{"compound": "CrNdO4Sr", "space_group": "I4mm, #107", "system": "(001) slab", "method": "r2SCAN meta-GGA", "remark": "may be polar", "surface energy [J/m2]": 1.25}
{"compound": "SrGeSe2", "space_group": "Pmc21", "method": "r2SCAN meta-GGA", "net moment [μB/atom]": 0.00}
{"compound": "CoO6TeZn2", "space_group": "C2/c, #15", "method": "r2SCAN+U, with PBEsol+U's ε∞", "highest vibration at Γ, with the longitudinal shift [cm⁻¹]": 756, "static birefringence": 0.39}
{"compound": "Co4Ga3V", "space_group": "I4/mmm, #139", "method": "r2SCAN meta-GGA", "remark": "the magnetic order is undecided", "largest atomic moment [μB]": 1.05, "magnetisation [T]": 0.00, "size of the spin polarisation at Fermi level [%]": 0.00, "lead of parallel spins over the best other order [meV per magnetic atom]": -3}
{"compound": "InLaS3", "space_group": "Pnma, #62", "method": "r2SCAN meta-GGA", "shear modulus [GPa]": 39, "Young's modulus [GPa]": 101}
{"compound": "Fe6GeRh", "space_group": "P4/mmm, #123", "method": "r2SCAN meta-GGA", "width of the hyperbolic range of photon energy [eV]": 0.00, "chroma C*": 5, "lightness L*": 81, "redness a*": 1, "yellowness b*": 5, "least plasma energy over polarisations [eV]": 5.02}
{"compound": "P2S6Tl2", "space_group": "Immm, #71", "method": "r2SCAN+rVV10", "density [g/cm³]": 4.54, "energy above competing phases [meV/atom]": -44, "cohesive energy [eV/atom]": 3.44}
{"compound": "Sr4In3", "space_group": "R-3", "method": "r2SCAN meta-GGA", "bulk modulus [GPa]": 27}
{"compound": "zinc-blende CdSe", "system": "temperature: 300", "method": "DFT (PBEsol)", "lattice thermal conductivity along c at 300 K by the Boltzmann equation in PBEsol [W/(m K)]": 8.49, "observed": "CdSe (hexagonal, P63mc): thermal conductivity = 6.9 W/(m K) (single crystal, along c)"}
{"compound": "Hf2NNi", "space_group": "Cmcm, #63", "method": "r2SCAN, from the Fermi surface", "mean plasma frequency [eV]": 3.94}
{"compound": "Nb2CS MAX phase", "space_group": "P63/mmc", "method": "r2SCAN meta-GGA", "calculated band gap [eV]": 0.00, "observed": "band gap = 0 eV (a metal, no gap)"}
{"compound": "Al2GaN3", "space_group": "Cm, #8", "method": "r2SCAN meta-GGA", "density [g/cm³]": 4.27, "energy above competing phases [meV/atom]": 6, "cohesive energy [eV/atom]": 5.36}
{"compound": "Ba2ScIrO6", "space_group": "Fm-3m", "method": "r2SCAN meta-GGA", "density [g/cm³]": 7.47, "energy above competing phases [meV/atom]": -76, "cohesive energy [eV/atom]": 5.87, "states at Fermi level [per eV per atom]": 0.28}
{"compound": "Sr3Sc4O9", "space_group": "R3", "method": "HSE06 hybrid DFT", "calculated least direct gap [eV]": 5.13}
{"compound": "Cu2HfNa2S4", "space_group": "C2/m, #12", "method": "MPB, on r2SCAN with the gap of HSE06", "least pitch of two waveguides at 1310 nm [nm]": 1196}
{"compound": "AgAs2LaZn", "space_group": "P3m1, #156", "method": "DD-r2SCANH with spin-orbit coupling", "calculated band gap [eV]": 0.77}
{"compound": "SbSc4Te4", "space_group": "C2/m, #12", "method": "Eliashberg theory (on r2SCAN's linear response, with PBEsol's spin-orbit correction)", "thermodynamic critical field at 0 K [mT]": 0}
{"compound": "AlPSi", "space_group": "R3m, #160", "method": "PBEsol, with the gap widened to HSE06's", "electronic permittivity with the gap widened to HSE06's": 9.2, "static permittivity with the gap widened to HSE06's": 10.7}
{"compound": "Hf4LuN5", "space_group": "I4/m, #87", "method": "r2SCAN meta-GGA", "density [g/cm³]": 13.46, "energy above competing phases [meV/atom]": 31, "cohesive energy [eV/atom]": 7.30, "states at Fermi level [per eV per atom]": 0.27}
{"compound": "CaSiO3", "space_group": "R-3m", "method": "HSE06 hybrid DFT", "volume [Å³/atom]": 9.9, "observed": "CaSiO3 (P-1): volume = 13.26 Å³/atom (diffraction)"}
{"compound": "CdPtSr", "space_group": "Pnma, #62", "system": "(210) slab", "method": "r2SCAN meta-GGA", "surface energy [J/m2]": 0.73}
{"compound": "Ba2O6TeZn", "space_group": "Fm-3m, #225", "method": "a learned potential, quasi-harmonic to first order, on a structure that the potential relaxed and DFT didn't", "mean linear thermal expansion at 300 K by a learned potential [10⁻⁶/K]": 11.1, "mean linear thermal expansion from 300 to 1000 K by a learned potential [10⁻⁶/K]": 12.4, "mean Grüneisen parameter at 300 K by a learned potential": 1.83, "thermal pressure coefficient at 300 K by a learned potential [MPa/K]": 4.59, "thermal expansion along a at 300 K by a learned potential [10⁻⁶/K]": 11.1, "thermal expansion along b at 300 K by a learned potential [10⁻⁶/K]": 11.1}
{"compound": "As2LuNi4", "space_group": "P42/mnm, #136", "system": "(301) slab, spin polarization neglected", "method": "r2SCAN meta-GGA", "surface energy [J/m2]": 1.62}
{"compound": "Cu6DyKO8", "space_group": "Pm-3, #200", "method": "r2SCAN+U", "remark": "4f levels left out", "calculated band gap [eV]": 0.78}